C14H4N4F6 (P-1): theory against experiment

Volume. Calculations give 10.7 Å³/atom with rVV10, 10.76 Å³/atom with r2SCAN+D3(BJ), 10.35 Å³/atom with PBEsol+D3, 10.51 Å³/atom with r2SCAN+rVV10, 10.92 Å³/atom with optPBE-vdW, 11.2 Å³/atom with HSE06+D3(BJ), 10.91 Å³/atom with PET-MAD-S 1.6+D3(BJ) (machine-learned potential) and 10.87 Å³/atom with r2SCAN+D3(BJ)-ATM+SOC. Measurements give 11.05 Å³/atom (100 K, diffraction).